r2SCAN+rVV10 gives BaAgSb₂ (P4/nmm, tetragonal) a volume of 30.5 Å³/atom.
r2SCAN+U gives AgCuFeO₄ (C2/m, monoclinic) a volume of 11.7 Å³/atom.
r2SCAN+U predicts that K₃CaPu₂O₉ (Cm, monoclinic) has a volume of 15.4 Å³/atom.
DFT-r2SCAN gives Ru2CuZn9 (P4/mmm) a volume of 13.4 Å³/atom.
DFT-r2SCAN gives Rb₆CdF₈ (Fm3̄m, cubic) a volume of 22.8 Å³/atom.
DFT-r2SCAN gives LiPdGeO4 (Imma) a volume of 10.7 Å³/atom.
DFT-r2SCAN predicts that Li₃LuP₂ (P3̄m1, trigonal) has a volume of 15.4 Å³/atom.
r2SCAN+rVV10 predicts that LiUI4Br2 (C2/m) has a volume of 37.6 Å³/atom.
DFT-r2SCAN predicts that Ti8C4N (R-3m) has a volume of 12.2 Å³/atom.
DFT-r2SCAN predicts that HfZrBiAs (P3̄m1, trigonal) has a volume of 22.8 Å³/atom.
r2SCAN+rVV10 predicts that CaEuBr₄ (P2/m, monoclinic) has a volume of 33.7 Å³/atom.
DFT-r2SCAN predicts that KH3P2O6 (P21/c) has a volume of 12.7 Å³/atom. In the lab, KH3P2O6 (P21/c) shows a volume of 12.59 Å³/atom (100 K, diffraction).
DFT-r2SCAN gives Li₃ScTi₂S₆ (P1̄, triclinic) a volume of 16.8 Å³/atom.
DFT-r2SCAN predicts that Ca₂EuSbO₆ (Pc, monoclinic) has a volume of 13.3 Å³/atom.
r2SCAN+U predicts that AcCoRhO₆ (P312, trigonal) has a volume of 13.2 Å³/atom.
r2SCAN+rVV10 gives CsAgPdCl6 (P312) a volume of 31.8 Å³/atom.
DFT-r2SCAN predicts that Ca₂Co₃Ge₅ (C2/c, monoclinic) has a volume of 16.3 Å³/atom.
DFT-r2SCAN predicts that Ti6Bi2N (P-3m1) has a volume of 16.8 Å³/atom.
DFT-r2SCAN predicts that ScZn₃P₃ (P6₃/mmc, hexagonal) has a volume of 18.3 Å³/atom.
DFT-r2SCAN gives VRu2Ir (Ama2) a volume of 13.6 Å³/atom.
DFT-r2SCAN predicts that ZnV₂Te₂O₁₀ (P1̄, triclinic) has a volume of 12.0 Å³/atom.
r2SCAN+rVV10 gives Sr₃InN (C2/m, monoclinic) a volume of 33.0 Å³/atom.
r2SCAN+U gives FeSc₂VO₆ (P1, triclinic) a volume of 11.0 Å³/atom.
DFT-r2SCAN predicts that Ba₂SrCa₇ (Cmmm, orthorhombic) has a volume of 49.7 Å³/atom.
r2SCAN+rVV10 predicts that C₁₁H₁₂N₂O₄S (P1̄, triclinic) has a volume of 9.0 Å³/atom.
DFT-r2SCAN predicts that Sm₂Pd₂Cd (P4/mbm, tetragonal) has a volume of 22.8 Å³/atom.
DFT-r2SCAN gives Sr₂PdTiO₆ (Fm3̄m, cubic) a volume of 12.0 Å³/atom.
r2SCAN+rVV10 predicts that K₂ErTmTe₄ (P2/m, monoclinic) has a volume of 34.1 Å³/atom.
r2SCAN+rVV10 gives C₅H₉NOS (P2₁/c, monoclinic) a volume of 9.7 Å³/atom. As measured, it has a volume of 10.31 Å³/atom (213 K, diffraction).
DFT-r2SCAN gives Dy₂Re₃Si₅ (P4/mnc, tetragonal) a volume of 16.5 Å³/atom.
r2SCAN+rVV10 predicts that C₃H₆BiN₉O (P2₁/c, monoclinic) has a volume of 11.2 Å³/atom. Experimentally, it has a volume of 11.71 Å³/atom (173 K, diffraction).
r2SCAN+U gives Li₃MnSbO₆ (C2, monoclinic) a volume of 10.0 Å³/atom.